Computed values

RuMo$_{3}$CN [Imm2, No. 44] | rev-vdW-DF2 (remark: doubtful: it includes the strain energy of another functional's geometry) | formation energy: -0.1 eV per atom
AuIn [I4$_{1}$/amd, No. 141] | r2SCAN meta-GGA | formation energy: -0.1 eV per atom; vs measured: AuIn (phase not stated): formation enthalpy = -10.8 kcal/mol (298.15 K)
ScZn2SbO6 [R3] | r²SCAN+D3(BJ)-ATM | formation energy: -2.2 eV per atom
ordered Sr$_{1.5}$Ca$_{0.5}$Rh$_{3}$Zn [R3m, No. 160] | r2SCAN meta-GGA | formation energy: -0.4 eV per atom
ordered Sn$_{0.9}$Si$_{0.1}$ [I$\bar{4}$, No. 82] | optB86b-vdW | formation energy: 0.0 eV per atom
PtAu$_{2}$ [I4/mmm, No. 139] | HSE06 hybrid DFT (remark: doubtful: it includes the strain energy of another functional's geometry) | formation energy: 0.0 eV per atom
Ga3AlN2SbP [Cm] | r2SCAN meta-GGA | formation energy: -0.2 eV per atom
Cu2ScLaO4 [P-3m1] | r²SCAN+rVV10 (remark: doubtful: it includes the strain energy of another functional's geometry) | formation energy: -2.5 eV per atom
CdSnN$_{2}$ [R$\bar{3}$m, No. 166] | MACE-MPA-0 (machine-learned potential) | formation energy: 0.4 eV per atom
ordered HfS$_{1.5}$Te$_{0.5}$ [P3m1, No. 156] | HSE06+D3(BJ) | formation energy: -1.6 eV per atom
Ta2W2Ag [I4/mmm] | DFT-LDA (remark: doubtful: it includes the strain energy of another functional's geometry) | formation energy: 0.2 eV per atom
B2 PtAl [Pm-3m] | optB88-vdW | formation energy: -0.9 eV per atom; vs measured: PtAl (P213): formation enthalpy = -199.9 kJ/mol (quoted from the de Boer and Pretorius compilations)
Hf4S3Se3Te2 [P3m1] | r²SCAN+rVV10 | formation energy: -1.5 eV per atom
Cu2InGaSe2S2 [Fmm2] | AM05 (remark: doubtful: it includes the strain energy of another functional's geometry) | formation energy: -0.5 eV per atom
CuScW$_{2}$O$_{8}$ [C2/c, No. 15] | HSE06 hybrid DFT | formation energy: -2.3 eV per atom
Pb$_{2}$ZnSSe$_{2}$ [Imm2, No. 44] | r²SCAN+SOC (remark: doubtful: it includes the strain energy of another functional's geometry) | formation energy: -0.5 eV per atom
Hf$_{2}$ZrMoC$_{4}$ [Pmmm, No. 47] | PET-OMat-S (machine-learned potential) | formation energy: -0.7 eV per atom
ordered In$_{0.25}$Ga$_{0.75}$P$_{0.25}$Sb$_{0.25}$As$_{0.5}$ [Pmm2, No. 25] | r2SCAN meta-GGA | formation energy: -0.4 eV per atom
ScAgSe$_{2}$ [R3m, No. 160] | PET-OMAD-S (machine-learned potential) | formation energy: -1.1 eV per atom
La$_{2}$AuSi$_{3}$ [P$\bar{6}$m2, No. 187] | HSE06 hybrid DFT (remark: doubtful: it includes the strain energy of another functional's geometry) | formation energy: -0.8 eV per atom
AgAuSnO$_{2}$ [C2/c, No. 15] | DFT (PBEsol) | formation energy: -0.6 eV per atom
Ra$_{2}$YBiO$_{6}$ [C2/m, No. 12] | DFT-LDA | formation energy: -2.8 eV per atom
HfVS$_{2}$Se$_{2}$ [C2/m, No. 12] | DFT (PBEsol) (remark: doubtful: it includes the strain energy of another functional's geometry) | formation energy: -1.1 eV per atom
MgZrIrAl [F$\bar{4}$3m, No. 216] | DFT-LDA | formation energy: -0.7 eV per atom